| compound | symmetry | system | functional | remark | result | expt. |
|---|---|---|---|---|---|---|
| TaNbN | P3m1, no. 156 | - | PBE | - | density of states within about 0.2 eV of the Fermi level 0.383 states/eV per atom; mean Fermi velocity 6.327 10⁵ m/s | - |
| GeSSe | P3m1, no. 156 | - | PBE+D3(BJ) | doubtful: the gap is so narrow that the bands may be crossed or inverted | calculated smallest direct gap 0.880 eV | - |
| NbSiC2 | P6_3mc, no. 186 | - | PBEsol | - | energy of formation 0.1 eV per atom | - |
| TaRhSe4 | - | sheet | PBEsol | - | mean distance to the nearest neighbour 2.494 Å; height between the outermost atoms 3.589 Å; lattice constant a 3.510 Å; lattice constant b 11.66 Å; mean distance from the Se site to its 3 nearest neighbours 2.535 Å | - |
| CoFe3B4 | Pm, no. 6 | (010) biaxial strain, ε∥ = -3.6%, ε⊥ = 0 | PBEsol | - | calculated band gap 0.0 eV | - |
| TaNbV | Imma, no. 74 | -1.5% (001) biaxial strain | PBE | - | lattice constant a 5.119 Å; lattice constant b 5.226 Å; lattice constant c 7.480 Å; density 10.78 g/cm³; mean distance to the nearest neighbour 2.731 Å; shortest distance from V to its first shell of neighbours 2.559 Å | - |
| In2AlSb3 | P3m1, no. 156 | - | PBE | without LO-TO splitting | top optical phonon 299 cm⁻¹ | - |
| Cd3Zn3S5Se | Pmm2, no. 25 | at 8 GPa | PBEsol | doubtful | density of states within about 0.4 eV of the Fermi level 0.113 states/eV per atom | - |
| KLaZr2O6 | Amm2 | - | PBE | - | energy of formation -3.2 eV per atom | - |
| Sn5Ge | F222, no. 22 | (001) biaxial strain, ε∥ = -3%, ε⊥ = 0 | PET-OMAD-S (machine-learned potential) | - | energy relative to the unstrained cell 20.30 meV/atom; mean in-plane stress, positive in tension -4.636 GPa | - |
| wurtzite GaP | P6_3mc, no. 186 | -2% (10-10) biaxial strain | HSE06@PBE | - | calculated smallest direct gap 1.935 eV | GaP (P63mc): band gap 2.19 eV (nanostructure, film, 10 K, photoluminescence excitation) |
| trigonal Te | P3121 | -2% biaxial strain in the (0001) plane | PBE+D3(BJ) | - | lowest optical phonon at the zone centre (negative if imaginary) 78.76 cm⁻¹ | - |
| PdRuCo4Pt2 | P2/m, no. 10 | - | PBEsol | - | net moment 1.0 μB per atom | - |
| VSe2 | R-3m | - | PBE+D3(BJ) | - | resistivity times mean free path, ρλ (mean over directions) 16.81 10⁻¹⁶ Ω m²; resistivity times mean free path, ρλ (in the basal plane) 11.95 10⁻¹⁶ Ω m²; resistivity times mean free path, ρλ (along c) 89.76 10⁻¹⁶ Ω m² | - |
| Mn2PI | Cm, no. 8 | uniaxial strain ∥ [100]: -1% | PBE | - | lattice constant a 6.618 Å; lattice constant b 3.839 Å; lattice constant c 6.739 Å; density 5.477 g/cm³; mean distance to the nearest neighbour 2.529 Å; shortest distance from I to its first shell of neighbours 2.899 Å | - |
| cubic CaVO3 | - | - | r2SCAN | doubtful | net moment 0.2 μB per atom | - |